First-principles data

RbNbSe2S (No. 36) / r2SCAN+rVV10 / calculated bandgap 0.00 eV
Ag2ScGaF12 (No. 2) / HSE06 hybrid DFT / calculated bandgap 2.49 eV
InSnF3 (No. 160) / HSE06 hybrid DFT / calculated bandgap 1.88 eV
GaSeBr (No. 14) / GW (G0W0@r2SCAN) / calculated bandgap 3.99 eV
Sb2S3 (P21/m) / r2SCAN+rVV10 / calculated bandgap 0.95 eV [experimental value: Sb2S3 (Pnma): band gap = 1.68 eV]
Ba5SrC12O12N12 (R3) / HSE06 hybrid DFT / calculated bandgap 5.99 eV
Sr2MgMoN4 (No. 82) / HSE06 hybrid DFT / calculated bandgap 3.38 eV
rhombohedral BiI3 (No. 148) / DD-r2SCANH with spin-orbit coupling / calculated bandgap 2.26 eV [experimental value: band gap = 1.73 eV]
CsAsO2 (No. 7) / HSE06 hybrid DFT / calculated bandgap 4.38 eV
BaGaO(BO3) (No. 143) / PBE0 / calculated bandgap 5.76 eV
PbIF (No. 129) / G0W0 with spin-orbit coupling / calculated bandgap 3.04 eV
AcN (No. 160) / r2SCAN+rVV10 / calculated bandgap 0.82 eV
SnMoO4 (No. 198) / r2SCAN meta-GGA / calculated bandgap 3.23 eV
Ca2MgTl (No. 225) / r2SCAN meta-GGA / calculated bandgap 0.00 eV
delafossite CuInO2 / an optimally tuned hybrid with spin-orbit coupling / calculated bandgap 2.30 eV
Rb2AgInBr6 (Fm-3m) / HSE06 hybrid DFT / calculated bandgap 1.26 eV
Cs2HgPdBr6 (No. 139) / an optimally tuned hybrid with spin-orbit coupling / calculated bandgap 1.91 eV
HgMo3Te2Se4 (No. 187) / HSE06 with spin-orbit coupling / calculated bandgap 1.31 eV
InHSe2 (No. 36) / HSE06 hybrid DFT / calculated bandgap 1.94 eV
Al2SnAs2 (Pnma) / HSE06+D3 / calculated bandgap 0.63 eV
YTe5 (No. 63) / r2SCAN+rVV10 / calculated bandgap 0.00 eV
KAsH2 (No. 5) / DD-r2SCANH with spin-orbit coupling / calculated bandgap 4.27 eV
hexagonal LiIO3 / an optimally tuned hybrid with spin-orbit coupling / calculated bandgap 6.26 eV [experimental value: band gap = 4.37 eV (room-temperature experimental gap)]
LiAlP2Se6 (No. 149) / rev-vdW-DF2 / calculated bandgap 1.62 eV